First-principles data

SnGe4O9 (P321, #150)
functional: HSE06
cell volume per atom: 12.8 Å³ per atom

IrSb2 (Pa-3, #205)
functional: r2SCAN
cell volume per atom: 22.3 Å³ per atom

CdGaSbS (R3m), (11-20) surface
functional: HSE06, as a correction to r2SCAN+rVV10
HSE06 ionisation potential (IP): 5.03 eV
HSE06 electron affinity: 4.12 eV

InSiS3 (P-31m, #162)
functional: r2SCAN
cell volume per atom: 23.0 Å³ per atom

Zr3Y4O12 (P-1, #2)
functional: r2SCAN
cell volume per atom: 13.3 Å³ per atom

Ti8Si(40-3) (C2/m, #12)
functional: PBEsol
work function: 3.93 eV

AlGaCa2O5 (Ima2, #46)
functional: r2SCAN
net magnetic moment μ: 0.00 μ_B/atom

hexagonal close-packed Lu, NSP calculation
functional: r2SCAN+rVV10
ΔH_f: 0.02 eV per atom

Co2ScGeC (Cmcm, #63)
functional: r2SCAN
bulk modulus K: 181 GPa

InBiO4 (P2/c, #13)
functional: HSE06 with spin-orbit coupling
difference between the direct and fundamental band gaps (HSE06+SOC): 0.00 eV
spin–orbit lowering of the HSE06 gap E_g: -0.04 eV

RhCeSi3(100) (I4mm, #107)
functional: r2SCAN
work function: 3.89 eV

Ag16Ge7O24P (P1, #1)
functional: HSE06
cell volume per atom: 14.7 Å³ per atom

CdZn3S4 (P-43m), (100) surface
functional: r2SCAN
remark: on (100), next to S and Zn
r2SCAN H2(g) dissociative chemisorption barrier: 0.917 eV
DFT-r2SCAN energy of side-by-side H2 dissociation products: 0.43 eV
r2SCAN transition-state energy for H2 dissociation: 0.92 eV

MgNa2GeTe4 (I-42m, #121)
functional: r2SCAN
density: 4.50 g/cm3
energy relative to the most stable decomposition products: 34 meV atom⁻¹
cohesive energy per atom: 2.83 eV per atom

Ti2HfO6 (Pbcn, #60)
functional: r2SCAN+rVV10
cell volume per atom: 10.4 Å³ per atom

V2NaO4 (Pmmn, #59)
functional: r2SCAN+U
cell volume per atom: 11.9 Å³ per atom
measured: V2NaO4 (C2/c): volume = 11.58 Å³/atom (293 K, diffraction)

In5Sc3(111) (Cmmm, #65)
functional: r2SCAN
surface formation energy: 1.00 J/m²

Ba2HfTiO6 (P4mm)
functional: r2SCAN
shear modulus of elasticity: 101 GPa
modulus of elasticity in tension: 249 GPa

SbSiTe3 (R-3, #148), neutral Te vacancy (V(Te)), in the tellurium-rich limit
functional: r2SCAN
formation energy E_f: 1.59 eV

BiLu4P3 (I4/mmm, #139)
functional: r2SCAN+rVV10
shear modulus of elasticity: 62 GPa
modulus of elasticity in tension: 149 GPa

Hf2SnN MAX phase (P63/mmc), dilute Sb solute
functional: r2SCAN
E_sol(Sb_Sn): 0.27 eV
enthalpy of solution of Sb substituting for Sn at the solubility limit: 0.73 eV
relaxation volume of Sb on the Sn site: -1.3 Å^3

MoCaO4 (P4/nbm, #125)
functional: HSE06
calculated lowest direct bandgap: 4.37 eV
calculated band gap including spin-orbit coupling: 4.37 eV
measured: MoCaO4 (I41/a): band gap = 4.76 eV (single crystal, optical absorption edge); MoCaO4 (tetragonal scheelite, I41/a): band gap = 3.79 eV (powder, UV-vis diffuse reflectance)

Bi2O5Te (Aem2, #39)
functional: HSE06
net magnetic moment μ: 0.00 μ_B/atom

TcSc23Y8O48 (P2, #3)
functional: r2SCAN
cell volume per atom: 12.6 Å³ per atom